Calculated properties

Formula	Space group	Case	Method	Result	experiment
B20 manganese silicide	-	(0 0 1) facet, 8.9 Å thick film	WC	net magnetization 0.76 μB per atom	-
ordered W0.5Mo0.5SeTe	-	nanosheet	GLLB-SC	directionally averaged hole effective mass (harmonic mean) 0.606 m_0	-
Ga7P4As2Sb	P1, no. 1	-	PBEsol	calculated maximum gap around the Fermi energy 0.700 eV; calculated ε(lowest unoccupied) − ε(highest occupied) 0.700 eV	-
ordered Hf0.5Zr0.5O2	-	film with its surfaces parallel to the (010) planes, thickness ≈ 7 Å, indexed as {100} in the underlying tetragonal cell	PBEsol	VBM depth below vacuum 5.85 eV	-
ordered Sn0.5Ge0.5O2	P-421m, no. 113	neutral missing tin atom, 24-atom host supercell	PBEsol	average outward displacement of the defect's nearest neighbors 0.064 Å; maximum atomic displacement in the host lattice 0.094 Å	-
ordered Sc0.4In0.2Al0.3Ga0.1N	Cm, no. 8	-	PBEsol	heat of formation -1.17 eV per atom	-
ordered PdSe1.75S0.25	R3, no. 146	-	PET-OMat-S (machine-learned potential)	heat of formation -0.26 eV per atom	-
Th2SiGeO8	I-4m2	neutral Si vacancy, 48-atom cell	r2SCAN+D3(BJ)	net μ_spin per cell 4 μ_B; largest on-site spin moment 0.894 μ_B	-
BiSb3Se4Te2	Pm, no. 6	nanosheet, 1L	HSE06@PBE	electron affinity 4.48 eV	-
ordered Mg0.5Zn0.5S0.5Se0.5	R3m, no. 160	(11-20) facet, 8.0 Å thick film	PBEsol	electron affinity 3.59 eV	-
titania	P63/mmc, no. 194	-	LDA	V/N 23.7 Å³ per atom	TiO2 (P42/mnm): volume 10.41 Å³/atom (diffraction)
CuTaO3	R-3c, no. 167	(11-20) facet, 7.8 Å thick film	RPBE	VBM depth below vacuum 5.39 eV	-